| compound | space group | case | theory | remark | calculated minimum direct band gap [eV] | experiment |
|---|---|---|---|---|---|---|
| Al3PAsSb | Cm | biaxial ε∥ = +3%, (001) plane | DFT (PBEsol) | - | 0.915 | - |
| Cd4S2SeTe | Cm | biaxial ε∥ = -3%, (001) plane | DFT (LDA) | doubtful: the gap is so narrow that the bands may be crossed or inverted | 0.107 | - |
| cubic TlI | Pm-3m | - | PBE0 | - | 2.980 | TlI (Cmcm): band gap 2.79 eV |
| cubic CsPbBr3 | Pm-3m | -2% biaxial strain in the (111) plane | hybrid DFT (HSE06) | - | 2.235 | - |
| SnPbZrTiO6 | Pmm2 | - | DFT (LDA) | - | 2.135 | - |
| lead iodide PbI2 | - | 2D sheet | hybrid DFT (HSE06) | - | 3.652 | - |
| cadmium oxide CdO | P42/mnm | - | DFT (r2SCAN) | - | 0.161 | CdO (rocksalt, Fm-3m): smallest direct gap 2.3 eV (optical band gap) |
| rutile MgF2 | P42/mnm | +1.6% biaxial strain in the (001) plane | DFT (r2SCAN) | - | 7.677 | unstrained MgF2 (P42/mnm): band gap 12.0 eV |
| Pb2CaWO6 | Fm-3m | - | HSE06@PBE | - | 4.064 | - |
| Si3Ge2Sn | P3m1 | +0.5% biaxial strain in the (0001) plane | DFT (LDA) | doubtful: the gap is so narrow that the bands may be crossed or inverted | 0.074 | - |
| AsScSeTe2 | R3m | - | GW (G₀W₀@PBE) | - | 0.460 | - |
| Ca3BPO3 | P63/mmc | - | optB86b-vdW | - | 2.576 | - |
| RbLuSn2O6 | Amm2 | at 1.5 GPa | optB88-vdW | - | 2.179 | - |
| Hf2Si3C5 | P3m1 | under biaxial strain of +3% in the (11-20) plane, other dimensions fixed | HSE06@PBE | - | 1.948 | - |
| strontium zirconium titanium oxide Sr2ZrTiO6 | P4/mmm | - | DFT (LDA) | - | 2.085 | - |
| MgCd3S2Se2 | P3m1 | - | GW (G₀W₀@PBEsol) | - | 1.794 | - |
| sodium bismuth oxide NaBiO2 | P63/mmc | - | HSE06@PBE | - | 2.771 | - |
| Mg2ZrO4 | Fd-3m | - | DFT (PBE) | - | 4.730 | - |
| tin scandium telluride SnSc2Te4 | R-3m | - | rev-vdW-DF2 | - | 0.696 | - |
| TaSbO5 | I4mm | at a pressure of 2 GPa | DFT (r2SCAN) | - | 2.634 | - |
| zinc blende GaAs | - | biaxial ε∥ = -1%, (001) plane | DFT (r2SCAN) | - | 0.995 | unstrained GaAs (F-43m): band gap 1.42 eV (300 K) |
| lead magnesium oxide PbMgO2 | - | 2D sheet | PBE0@PBE | - | 4.161 | - |
| InHF2 | P4/mmm | biaxial ε∥ = -1.5%, (001) plane | GW (G₀W₀@PBE) | - | 4.725 | - |
| Cd4Pb2SeS5 | P3m1 | on the lattice of Cd4Hg2SeS5 | HSE06@PBE | - | 1.917 | - |
| yttrium indium aluminum nitride Y6InAlN8 | C2/m | ε_[100] = -0.75%, uniaxial | HSE06+D3(BJ)-ATM | - | 1.815 | - |
| GaBAs2 | R3m | biaxial ε∥ = +3%, (0001) plane | DFT (LDA) | - | 0.262 | - |
| HfSSe | P2/m | ε = +1% along [001], all other strain components zero | rev-vdW-DF2 | - | 0.753 | - |
| rutile TiO2 | - | ε_[001] = +1%, uniaxial | GW (G₀W₀@PBE) | - | 3.131 | unstrained TiO2 (rutile, P42/mnm): smallest direct gap 3.2 eV |
| α-cristobalite SiO2 | P41212 | +1.5% shear strain between [110] and [001] | r2SCANh | - | 7.141 | unstrained SiO2 (P42/mnm): optical gap 8.75 eV (single crystal, 290 K, optical absorption threshold) |
| SnSiO4 | Cmmm | - | GW (G₀W₀@PBE) | - | 3.704 | - |
| barium hafnium titanium oxide BaHfTi2O7 | Imma | - | B3LYP | - | 4.359 | - |
| calcium bismuth oxide CaBi2O4 | Imma | - | PBE0@PBE | - | 3.314 | - |